Simulation summary

We ran vdW-DF-C09 on Mg_Ag in Pt₂AgZn (space group No. 47) (under +1% of biaxial strain in the (100) plane ({100} on the underlying tetragonal axes), 1 in 8) and found that its DOS within ~0.4 eV of E_F is 0.345 states/eV per atom.
Experiment gives Ti (P63/mmc) a plasma energy of 2.52 eV (Drude fit by eye to infrared optical constants). When Ti (space group No. 63) is calculated with PBEsol, the DOS within ~0.4 eV of E_F is 1.203 states/eV per atom, the unscreened plasma energy averaged over polarisation directions is 3.930 eV and the product of resistivity and electron mean free path, averaged over directions is 11.48 10⁻¹⁶ Ω m².
We ran PBE on La₂Pd₅Au₅ (space group No. 164) and found that its DOS within ~0.4 eV of E_F is 0.431 states/eV per atom.
When Sn₆Ge₃Si₅ (space group No. 8) is calculated with r²SCAN, the DOS within ~0.4 eV of E_F is 0.072 states/eV per atom.
When Oᵢ⁰ in Mg₁₄ZnAl (space group No. 38) (32-atom cell) is calculated with PBEsol, the DOS within ~0.4 eV of E_F is 0.385 states/eV per atom.
We ran LAK on Cd substituting for Al in MgAlB4 (space group Immm) (1 in 4) and found that its DOS within ~0.4 eV of E_F is 0.149 states/eV per atom.
When a neutral Zr vacancy in HfZrN2 (space group I41/amd) (32-atom cell) is calculated with PBE, the DOS within ~0.4 eV of E_F is 0.254 states/eV per atom.
When ScAl₃ (space group No. 123) (under -1.5% of biaxial strain in the (001) plane) is calculated with PBE, the DOS within ~0.4 eV of E_F is 0.327 states/eV per atom.
When Ti₂MoSi₆ (space group No. 21) is calculated with PBE, the DOS within ~0.4 eV of E_F is 0.324 states/eV per atom.
When Ge substituting for Si (next to 1 Nb, 9 Si, 1 Ta and 3 W) in TaNbWSi6 (space group P2) (1 in 24) is calculated with PBEsol, the DOS within ~0.4 eV of E_F is 0.299 states/eV per atom.
We ran r²SCAN on Ga substituting for Sn (site 1 of 2) in Sn2Si3C2Ge3 (space group P1) (1 in 6) and found that its DOS within ~0.4 eV of E_F is 0.086 states/eV per atom.
When Fe₃NiP₂ (space group No. 31) is calculated with PBEsol, the DOS within ~0.4 eV of E_F is 0.707 states/eV per atom, the spin polarisation of the electronic states near the Fermi level is -44.01 % and the maximum site-projected spin moment is 1.592 Bohr magnetons.
When a neutral N interstitial in LuThAl6 (space group P-6m2) (24-atom cell) is calculated with PBEsol, the DOS within ~0.4 eV of E_F is 0.415 states/eV per atom.
We ran PBEsol on Zn on the B site (next to 2 P and 2 Sb) in AlB3P2Sb2 (space group Cmm2, No. 35) (1 of 12 replaced) and found that its DOS within ~0.4 eV of E_F is 0.147 states/eV per atom.
We ran PBEsol on EuCd₂As₂ (space group No. 164) (remark: doubtful) and found that its DOS within ~0.4 eV of E_F is 0.533 states/eV per atom.
We ran r2SCAN+rVV10 on BaMg₂Sb₂ (space group No. 129) and found that its DOS within ~0.4 eV of E_F is 0.326 states/eV per atom.